According to PBEsol, trigonal InCuTiCl6 in P312 (+0.75% isotropic strain within the (0001) plane) has a volume of 25.2 Å³ per atom.
According to r2SCAN, In3Ga4PAs6 in R3m has a volume of 24.8 Å³ per atom.
At the r2SCAN level, orthorhombic Rh2B in Pnnm (pressurized to 4 GPa) shows a volume of 11.8 Å³ per atom.
At the PBEsol level, Ti2VIr2CoAl2 in P-4m2 (P-4m2 order with 33% unlike pairs) shows a volume of 13.5 Å³ per atom.
According to MACE-MPA-0 (machine-learned potential), tetragonal Tl2MnSiTe4 in I-42m has a volume of 32.8 Å³ per atom.
At the Stillinger-Weber (force field) level, Hg4ZnSe4Te in Imm2 (+1% biaxial strain in the (001) plane) shows a volume of 28.3 Å³ per atom.
At the r2SCAN level, baddeleyite-type titania shows a volume of 9.7 Å³ per atom. As measured, it has a volume of 8.68 Å³/atom (diffraction).
According to r2SCAN, monoclinic Ru5Co2Ni5 in C2/m (remark: doubtful) has a volume of 11.9 Å³ per atom.
According to r2SCAN+D3(BJ), Cu2SnGeO6 in Pmm2 (-0.5% biaxial strain in the (001) plane) has a volume of 11.8 Å³ per atom.
At the PBEsol+D3(BJ)-ATM level, tetragonal CO2 (carbon dioxide) in P4_2/mnm (pressurized to 1 GPa) shows a volume of 13.3 Å³ per atom. In the lab, CO2 (Pa-3) at ambient pressure shows a volume of 14.82 Å³/atom (150 K, diffraction).
According to MACE-MPA-0 (machine-learned potential), monoclinic AgKIn2O2 in Cm has a volume of 23.9 Å³ per atom.
At the GFN1-xTB (tight binding) level, rhombohedral Cu6Pb in R-3m (remark: doubtful: it relaxed to a cell whose proportions differ from the given one's by over 8%) shows a volume of 15.9 Å³ per atom.